Simulation summary

In2GaSb3 (indium gallium antimonide) (space group P3m1)
functional: r2SCAN
bulk modulus: 46 GPa

Cs3ZnCl5 (space group I4/mcm), +3% uniaxial strain along [110]
functional: HSE06@PBE
theoretical smallest direct gap: 5.828 eV

MnLi2O2F (space group Cc), under biaxial strain of -2% in the (001) plane
functional: PBEsol
volume: 8.5 Å³/atom

Heusler SnRh2Mn
functional: PBE
magnetic moment: 1.20 μB/atom
experiment: saturation moment per atom = 0.775 μB (Heusler, 5 K)

Pt3NiSi4 (platinum nickel silicide) (space group Pm)
functional: PET-OMat-S (machine-learned potential)
shear modulus (Hill average): 64.30 GPa
Young's modulus (Hill average): 171.3 GPa

Hf3Se5Te, sheet, uniaxial strain of +1.6% parallel to the shortest primitive vector, no Poisson relaxation
functional: HSE06@PBE
theoretical smallest direct gap: 2.124 eV

Ba2BiNbO6 (barium bismuth niobium oxide) (space group Amm2)
functional: rSCAN
theoretical band gap: 0.61 eV
experiment: Ba2BiNbO6 (double perovskite, R-3): band gap = 2.8 eV (film, 300 K, UV-vis-NIR absorption)

Cd3S2Se (space group P3m1)
functional: PBEsol
density: 5.130 g/cm³
mean distance to the nearest neighbour: 2.543 Å
lattice constant a: 4.183 Å
lattice constant c: 20.52 Å
mean distance from the Cd site to its 4 nearest neighbours: 2.564 Å

FeMn3Te4 (iron manganese telluride) (space group C2/m)
functional: PBE
formation energy: -0.06 eV/atom

ordered Ti0.4Zr0.6O2 (space group R-3m), at 2 GPa
functional: MACE-MPA-0 (machine-learned potential)
volume: 10.6 Å³/atom

InGaSe3 (indium gallium selenide) (space group P63/mmc)
functional: r2SCAN
density: 5.615 g/cm³
mean distance to the nearest neighbour: 2.598 Å
lattice constant a: 4.187 Å
lattice constant c: 16.42 Å
mean distance from the Se site to its first shell of neighbours: 2.678 Å

ordered Ge0.75Si0.25O2 (space group C2), under biaxial strain of -1.6% in the (010) plane
functional: PBE
lattice constant a: 7.090 Å
lattice constant b: 7.244 Å
lattice constant c: 7.088 Å
density: 3.412 g/cm³
mean distance to the nearest neighbour: 1.709 Å
shortest distance from Si to its first shell of neighbours: 1.636 Å

WMoO6 (space group P4mm), +1% biaxial strain in the (001) plane
functional: HSE06@PBE
theoretical band gap: 1.79 eV

triiron silicide (Fe3Si) (space group Pm-3m)
functional: PBEsol
density: 7.424 g/cm³
mean distance to the nearest neighbour: 2.492 Å
lattice constant a: 3.524 Å
mean distance from the Fe site to its 12 nearest neighbours: 2.492 Å
experiment: Fe3Si (cubic, Fm-3m): density = 7.23 g/cm³

SiGe7 (space group Cm), -2% biaxial strain in the (010) plane
functional: r2SCAN
volume: 21.7 Å³/atom

MgZnHgTe3 (magnesium zinc mercury telluride) (space group Imm2), under biaxial strain of +2% in the (001) plane
functional: AM05
hole mass (harmonic mean over directions): 0.175 m_e
energy relative to the unstrained cell: 3.461 meV/atom
mean in-plane stress, positive in tension: 0.864 GPa

HfWTi2O8 (space group Pmm2), -0.75% biaxial strain in the (001) plane
functional: PBEsol
volume: 17.3 Å³/atom

Re4As6S3 (space group R3m), +2% axial strain in the [11-20] direction
functional: PBEsol
volume: 18.7 Å³/atom

ZrCo2 (space group Fd-3m)
functional: PBEsol
volume: 13.1 Å³/atom
experiment: volume = 13.89 Å³/atom (diffraction)

magnesium metastannate (MgSnO3) (space group Pm-3m)
functional: optB88-vdW
volume: 13.1 Å³/atom

magnesium metasilicate (MgSiO3) (space group R32)
functional: MACE-MPA-0+D3(BJ) (machine-learned potential)
lowest optical phonon at the zone centre (negative if imaginary): 213.2 cm⁻¹

ordered Sn0.75Si0.25 (space group P3m1)
functional: PET-OMat-S (machine-learned potential)
volume: 32.3 Å³/atom

GeSn3O8 (space group P-4m2)
functional: rigid-ion Morse (force field)
volume: 12.5 Å³/atom

ordered LaMg1.5Cd2.5 (space group Amm2)
functional: vdW-DF-C09
density of states within about 0.2 eV of the Fermi level: 0.697 states/eV per atom